First-principles data

DFT-LDA predicts that the (001) MoSi2-type Au2Al surface (8.7 Å slab) (remark: doubtful: it includes the strain energy of another functional's geometry) has a surface energy σ of 1.7 J m-2.
DFT (PBEsol) predicts that the (001) tetragonal MgCuAs surface (space group P4/nmm) (6.2 Å slab) has an average nearest-neighbor distance of 2.644 Å, a film thickness measured between the outermost atomic centers of 3.741 Å and a minimum atomic pair distance r_min of 2.605 Å.
DFT (PBEsol) predicts that the (100) orthorhombic iridium monosilicide surface (5.6 Å slab) has a calculated E_gap of 0.0 eV.
PET-OMat-S+D3(BJ) (machine-learned potential) gives trigonal Ga4TeSe3 (space group P3m1) an enthalpy of formation of -0.5 eV per atom.
RPBE gives the (100) monoclinic W3Ge2Si4 surface (space group C2/m) (17.9 Å slab) (remark: doubtful: it includes the strain energy of another functional's geometry) a surface energy σ of 2.3 J m-2.
DFT (PBEsol) gives Si-site In (site 1 of 5) in orthorhombic W4GeSi7 (space group Amm2) (1 out of 21) a substitutional energy of 2.3 eV.
Experiment gives GeS (Pnma) a smallest direct gap of 1.59 eV (single crystal, 295 K, photoreflectance). PW91 gives α-germanium monosulfide a calculated minimum direct band gap of 1.208 eV.
PW91 gives tetragonal WIrO4 (space group P-421m) a mean density of states in a window of roughly ±0.4 eV centred on E_F of 0.454 states/eV per atom.
r2SCAN meta-GGA gives the (11-20) trigonal TaMoCN surface (space group P3m1) (5.9 Å slab) a work function of 3.8 eV.
r2SCAN meta-GGA predicts that Sn-site Sb in triclinic Cd2Sn2GeO8 (space group P-1) (1 out of 4) (remark: doubtful) has a substitutional energy of 1.5 eV.
DFT (PBE) gives the (11-20) surface of YScAlN3 (space group P3m1) (8.0 Å film) a calculated minimum direct band gap of 1.076 eV.
SevenNet-l3i5 (machine-learned potential) gives the (010) surface of HfTiO4 (space group Pc) (4.7 Å film) a surface energy σ of 0.9 J m-2.
HSE06@PBE gives the (010) surface of GeSiO4 (space group Cmmm) (12.3 Å film) a calculated E_gap of 4.2 eV.
MACE-MPA-0 (machine-learned potential) predicts that rhombohedral Sc2InGaO6 (space group R3) has a volume per atom of 12 Å³ per atom.
PET-OMAD-S (machine-learned potential) gives the (100) tetragonal YAgTe2 surface (space group P-421m) (6.9 Å slab) a surface energy σ of 0.4 J m-2.
PBE+D3(BJ) gives monoclinic In2Al5Ga3Sb10 (space group Pm) (remark: doubtful: the gap is so narrow that the bands may be inverted) a m_e* of 0.13 m_e.